First-principles data

Calculations on intermetallic VPt$_{3}$ (No. 221) with LDA yield a mean density of states in a window of roughly ±0.4 eV centred on E$_{F}$ of 1.046 states/eV per atom, a DOS spin polarization near E$_{F}$ of 67.72 % and a largest local spin magnetic moment μ$_{spin}$ of 1.472 Bohr magnetons. Experimentally, VPt3 (phase not stated) has an ordered moment of 1 μB (for V, 1.7 K, atomically ordered).

Calculations on a $\mathrm{Hf_{Y}}$ center in tetragonal YSi$_{2}$ (sublattice concentration 1/10) with r²SCAN+SOC yield a mean density of states in a window of roughly ±0.4 eV centred on E$_{F}$ of 0.400 states/eV per atom.

Calculations on a $\mathrm{N_{S}}$ center in SrTlSCl (No. 160) (sublattice concentration 1/7) with TASK (remark: doubtful: differences from other cells or methods may come from unequal k-meshes, smearings or other settings) yield a largest local spin magnetic moment μ$_{spin}$ of 0.633 Bohr magnetons.

With HSE06, we obtain for the (100) face of intermetallic Y$_{2}$Co$_{2}$Zn (No. 71) (4.0 Å thick layer) (remark: doubtful: it includes the strain energy of another functional's geometry) a surface energy γ of 1.24 J/m^2.

With r²SCANh, we obtain for a $\mathrm{Cd_{Zn}}$ center in RbZn$_{2}$BO$_{3}$Cl$_{2}$ (No. 155) (dopant: Cd, 7.14%) a calculated widest gap in the density of states around E$_{F}$ of 5.049 eV and a calculated HOMO-LUMO energy gap ΔE$_{HL}$ of 5.049 eV. In the lab, undoped RbZn2BO3Cl2 (R32) shows an optical gap of 6.25 eV (UV absorption edge).

With r2SCAN, we obtain for a $\mathrm{Ni_{Au}}$ center in beta-Ti$_{3}$Au (dopant: Ni, 25%) a mean density of states in a window of roughly ±0.4 eV centred on E$_{F}$ of 1.065 states/eV per atom.

With optB88-vdW, we obtain for a sheet of LaHCl$_{2}$ (No. 160) (layer count 2) an IP of 7.80 eV.

Calculations on the (010) face of intermetallic TiMoAl$_{2}$ (No. 44) (8.4 Å thick layer) with HSE06 (remark: doubtful: it includes the strain energy of another functional's geometry) yield a surface energy γ of 1.99 J/m^2.

Calculations on a neutral $\mathrm{Zr_{i}}$ center in ordered Hf$_{0.5}$Zr$_{0.5}$S$_{0.75}$Se$_{1.25}$ (No. 1) (relative to the pure elements, supercell of 48 atoms) with rVV10 yield a defect formation energy of -1.55 eV.

With r2SCAN, we obtain for LaBiO$_{2}$Se (No. 11) a calculated energy gap of 2.64 eV.

With HSE12s, we obtain for a $\mathrm{Mo_{Ir}}$ center in B2 IrAl (No. 221) (dopant: Mo, 12.5%) a mean density of states in a window of roughly ±0.4 eV centred on E$_{F}$ of 0.319 states/eV per atom.

With r2SCAN, we obtain for the zirconium palladium antimonide ZrPd$_{6}$Sb (No. 123) a cell length a of 5.681 angstrom, a lattice constant c of 3.997 angstrom, a mass per unit volume of 10.96 g/cc, an avg. NN distance r$_{NN}$ of 2.809 angstrom and an average distance d$_{avg}$ from Zr to the 12 nearest atoms of 2.819 angstrom.

With BEEF-vdW, we obtain for the (100) face of intermetallic Fe$_{2}$Pd$_{3}$Ni (No. 12) (7.9 Å thick layer) a workfunction of 4.48 eV.

Calculations on a neutral $\mathrm{V_{Se}}$ center (next to 3 In and 1 Zn) in zinc indium selenide Zn$_{3}$In$_{2}$Se$_{6}$ (No. 156) (33-atom host supercell) with PBEsol+D3 yield a calculated widest gap in the density of states around E$_{F}$ of 0.389 eV and a calculated HOMO-LUMO energy gap ΔE$_{HL}$ of 0.389 eV.

Calculations on CoTe2 (C2/m) with r2SCAN yield a cell length a of 19.35 angstrom, a b of 3.843 angstrom, a lattice constant c of 5.311 angstrom, a mass per unit volume of 7.927 g/cc, an avg. NN distance r$_{NN}$ of 2.536 angstrom and a ∠(a, c) of the conventional cell of 90.17 deg. In the lab, CoTe2 (marcasite, Pnnm) shows a density of 8 g/cm³ (from X-ray cell).

With PET-MAD-S 1.6 (machine-learned potential), we obtain for Fr$_{2}$NiH$_{3}$F (No. 42) an average volume per atom of 25.2 A^3/atom.

With HSE06, we obtain for SrCeI4 (C2/c) a net magnetic moment μ of 0.17 Bohr magnetons per atom.

With r2SCAN, we obtain for ordered CuGa$_{0.5}$Al$_{1.5}$ (No. 115) (remark: doubtful) a mean density of states in a window of roughly ±0.4 eV centred on E$_{F}$ of 0.293 states/eV per atom.

Calculations on a $\mathrm{Mg_{Sc}}$ center in lanthanum scandium phosphide LaScP (No. 139) (sublattice concentration 1/10) with HSE06 yield a mean density of states in a window of roughly ±0.4 eV centred on E$_{F}$ of 0.784 states/eV per atom.

Calculations on a $\mathrm{Bi_{As}}$ center (next to 4 Ga) in In$_{2}$Ga$_{2}$BAs$_{5}$ (No. 119) (sublattice concentration 1/25) with OFR2 (remark: doubtful: it includes the strain energy of another functional's geometry) yield an energy of substitution of 1.20 eV.

With HSE06, we obtain for a neutral $\mathrm{He_{i}}$ center in intermetallic Cr$_{2}$Ru (No. 227) (24-atom host supercell) a mean density of states in a window of roughly ±0.4 eV centred on E$_{F}$ of 0.544 states/eV per atom.

With HSE06, we obtain for the (010) face of yttrium aluminum nitride YAlN$_{2}$ (No. 33) (10.5 Å thick layer) an electron affinity of 1.49 eV.

Calculations on a neutral $\mathrm{V_{C}}$ center in K$_{2}$MgC$_{2}$O$_{6}$ (No. 166) (relative to the pure elements, supercell of 44 atoms) with PBEsol yield a defect formation energy of 10.22 eV.

With PBEsol, we obtain for Ir4Bi3AsS4 (R3) a ΔH$_{f}$ of -0.36 eV per atom.

Calculations on In2Ga2Al2N3AsP2 (P1) with PET-OMat-S (machine-learned potential) yield a polycrystalline longitudinal sound velocity of 5.615 km s⁻¹, a shear sound speed (polycrystalline) of 3.087 km s⁻¹ and an elastic-constant Debye temperature T$_{D}$ of 394.9 K.

With HSE06, we obtain for the (001) face of intermetallic Mg$_{8}$Ga (No. 139) (4.4 Å thick layer) a mean density of states in a window of roughly ±0.2 eV centred on E$_{F}$ of 0.645 states/eV per atom.

Calculations on the (010) surface of ScBi2S4Cl (C2/m) (3.9 Å film) with HSE06 yield an avg. NN distance r$_{NN}$ of 2.499 angstrom, a geometric slab thickness excluding atomic radii of 2.929 angstrom and a shortest interatomic distance d$_{min}$ of 2.420 angstrom.

Calculations on the (110) face of barium gold silicide BaAu$_{2}$Si (No. 141) (3.8 Å thick layer) with PBEsol yield a surface energy γ of 0.70 J/m^2.

Calculations on intermetallic In$_{7}$Ag (No. 187) with r²SCAN+SOC yield a mean density of states in a window of roughly ±0.4 eV centred on E$_{F}$ of 0.429 states/eV per atom.

Calculations on Ga$_{2}$AlB$_{2}$P$_{5}$ (No. 8) with MS1 (remark: doubtful: it includes the strain energy of another functional's geometry) yield a ΔH$_{f}$ of -0.37 eV per atom.

Calculations on a $\mathrm{Pb_{In}}$ center (site 2 of 6) in In$_{6}$NP$_{3}$As$_{2}$ (No. 6) (sublattice concentration 1/12) with MACE-MPA-0 (machine-learned potential) yield an energy of substitution of 1.08 eV.

Calculations on a neutral Hf vacancy in SrHfIr2Al (I-4m2) (25-atom cell, from the pure elements) with r2SCAN yield a defect formation energy of 3.26 eV.